Computed values

Formula	Space group	measured	Functional	Result
orthorhombic Cs2 Ge3 Te8 Zn1	P2_12_12_1, no. 19	a = 8.134, b = 13.114, c = 18.826 Å (293 K, diffraction, on the paper's own axes)	PBE0	a-axis lattice constant 8.262 angstrom; unit-cell parameter b 14.067 angstrom; c 18.981 angstrom
orthorhombic lanthanum orthoferrite	-	volume 12.10 Å³/atom (50 K, diffraction)	vdW-DF-cx	atomic volume 11 Å³/atom